r²SCAN+D3(BJ) gives TiSe2 in R-3m a mean atomic volume of 22.5 Å³ per atom. Measurements on TiSe2 (P-3m1) find a volume of 21.80 Å³/atom (diffraction).
r²SCAN predicts that MgZr3N in Pm-3m has a mean atomic volume of 18.5 Å³ per atom.
PBEsol predicts that NaHg in Pmma (at 4 GPa, started as Pmma) has a mean atomic volume of 21.2 Å³ per atom. As measured, NaHg (Cmcm) at ambient pressure has a volume of 25.26 Å³/atom (diffraction).
PBEsol predicts that ordered Al0.5Ga0.5PTe2Se2 in P1 (+0.5% strain applied along the [100] axis) has a mean atomic volume of 28.3 Å³ per atom.
PBEsol predicts that ordered Ba0.5Sr0.5O2 in C2/m (12 GPa) has a mean atomic volume of 13.4 Å³ per atom.
PBEsol gives Zr2Te in Cmcm (+3% biaxial strain in the (010) plane) a mean atomic volume of 22.3 Å³ per atom.
PBEsol predicts that SnO2 in Fd-3m (-3.6% strain applied along the [110] axis) has a mean atomic volume of 14.7 Å³ per atom. When unstrained SnO2 (P42/mnm) is measured, the volume is 11.92 Å³/atom (diffraction).
MACE-MPA-0 (machine-learned potential) predicts that Zr2Ir3CuSi4 in P-4m2 (biaxially strained by +1% in the (001) plane) has a mean atomic volume of 16.0 Å³ per atom.
rev-vdW-DF2 gives Li2MgCuF6 in P4/mmm a mean atomic volume of 12.0 Å³ per atom.
PET-OMAD-S (machine-learned potential) predicts that Cu3AlTe4 in I-42m (-1% strain applied along the [001] axis) has a mean atomic volume of 25.7 Å³ per atom.
WC predicts that RbBiCl6 in R-3m has a mean atomic volume of 33.1 Å³ per atom.
rev-vdW-DF2 gives ZrN2O6F2 in P-3m1 a mean atomic volume of 11.9 Å³ per atom.
rVV10 gives CS2 in Cmce a mean atomic volume of 24.6 Å³ per atom.
r²SCAN predicts that Cu3Al3SiSe8 in P-4 has a mean atomic volume of 22.3 Å³ per atom.
MACE-MPA-0 (machine-learned potential) predicts that Rb5CuAs2 in R-3m has a mean atomic volume of 35.9 Å³ per atom.
PBEsol gives YGa in Cmcm a mean atomic volume of 23.1 Å³ per atom. In the lab, it shows a volume of 23.79 Å³/atom (diffraction).
optPBE-vdW predicts that Fe2AgGa3 in P4/mmm has a mean atomic volume of 14.0 Å³ per atom.
PBEsol gives Zr3In2Ga in P4/mmm (-1.5% strain applied along the [100] axis) a mean atomic volume of 20.1 Å³ per atom.
rVV10 gives C4H6N2Se4 in P-1 (1 GPa) a mean atomic volume of 12.8 Å³ per atom.
HSE06+D3(BJ) gives C4H12F2CuN20 in P4nc a mean atomic volume of 9.1 Å³ per atom.
PET-OMAD-S (machine-learned potential) gives ordered Mg0.5Cd0.5Te0.25Se0.75 in Fmm2 a mean atomic volume of 28.7 Å³ per atom.
PET-OMat-S (machine-learned potential) predicts that ordered GeSe0.5Te0.5 in P4/mmm has a mean atomic volume of 25.0 Å³ per atom.
PET-OMat-S (machine-learned potential) gives TaPt7 in I4/mmm a mean atomic volume of 15.8 Å³ per atom.
r²SCAN+D3(BJ)-ATM predicts that C5H6N2O4 in P-1 (biaxially strained by +1% in the (010) plane) has a mean atomic volume of 9.4 Å³ per atom. When unstrained C5H6N2O4 (P-1) is measured, the volume is 9.88 Å³/atom (293 K, diffraction).